First-principles data

PET-MAD-S 1.6 (machine-learned potential) gives trigonal Ti$_{2}$TaCu$_{3}$ (P3m1, no. 156) a formation energy of 0.19 eV per atom. LDA (VWN) predicts that zirconium carbosulfide MAX phase has an average DOS within approximately ±0.2 eV of the Fermi level of 0.213 states/eV per atom. DFT (PBEsol) predicts that trigonal Ta$_{2}$Nb$_{3}$MoC$_{6}$ (P3m1, no. 156) (biaxially strained by -3% in the (11-20) plane, cell otherwise fixed) has an average DOS within approximately ±0.4 eV of the Fermi level of 0.347 states/eV per atom, a strain energy of 53.69 meV per atom and a mean in-plane stress σ$_{∥}$ (positive = tensile) of -28.32 GPa. HSE06@PBE gives 1T-tin(IV) selenide (P-3m1, no. 164) a calculated band-gap energy of 0.92 eV. As measured, it has a band gap of 1.0 eV (1T layered hexagonal (trigonal), optical absorption). DFT (PBEsol) gives monoclinic MnZnSSe (Cm, no. 8) (remark: doubtful: it includes the strain energy of another functional's geometry) a formation energy of -0.56 eV per atom. DFT (PBE) gives TaNb3Sb4 (Pmm2) a formation energy of -0.12 eV per atom. r2SCAN meta-GGA gives monoclinic ordered PtSe$_{0.5}$Te$_{1.5}$ (Pm, no. 6) an average DOS within approximately ±0.4 eV of the Fermi level of 0.302 states/eV per atom. DFT-LDA predicts that hexagonal IrPd$_{3}$ (P-6m2, no. 187) (at 6 GPa) has an a of 2.691 Å, a c of 17.65 Å, a ρ$_{calc}$ of 15.35 g/cm^3, a ⟨d$_{NN}$⟩ of 2.684 Å, a distance from palladium to the closest atom in its first coordination shell of 2.678 Å and a longest Pd–neighbour distance in the first coordination sphere of 2.715 Å. SevenNet-0 (machine-learned potential) predicts that hexagonal Sc$_{2}$H$_{3}$P$_{3}$O$_{9}$ (P6$_{3}$/m, no. 176) (biaxially strained by +3.6% in the (0001) plane, cell otherwise fixed) (remark: without LO-TO splitting) has a highest optical phonon frequency at Γ of 2271 cm-1. DFT (PBE) gives monoclinic TiSi$_{2}$O$_{6}$ (C2/c, no. 15) a calculated band-gap energy of 3.46 eV. PET-OMat-S (machine-learned potential) predicts that InGaNAs (Pm) (-1% uniaxial strain along [010]) has a volume per atom of 19.3 Å³ per atom. Stillinger-Weber (force field) gives trigonal ordered ZnS$_{0.75}$Se$_{0.25}$ (P3m1, no. 156) (uniaxial strain ∥ [11-20]: +2%) a strain energy of 2.057 meV per atom and a uniaxial tensile stress (negative in compression) of 1.683 GPa. SevenNet-l3i5 (machine-learned potential) predicts that cubic LiPt (Pm-3m, no. 221) has a formation energy of -0.54 eV per atom. r2SCAN+rVV10 gives ZnPb3O4 (P4mm) (+0.5% uniaxial strain along [100]) a volume per atom of 17.9 Å³ per atom. PBE+U predicts that monoclinic AgV$_{3}$O$_{8}$ (P2$_{1}$/m, no. 11) has an a of 7.453 Å, a b of 3.641 Å, a c of 12.25 Å and a β angle of the conventional unit cell of 106.9 degrees. PET-OMat-S (machine-learned potential) predicts that hexagonal La$_{2}$TaNbN$_{4}$ (P-6m2, no. 187) has an elastic stiffness coefficient c$_{44}$ of 120.7 GPa.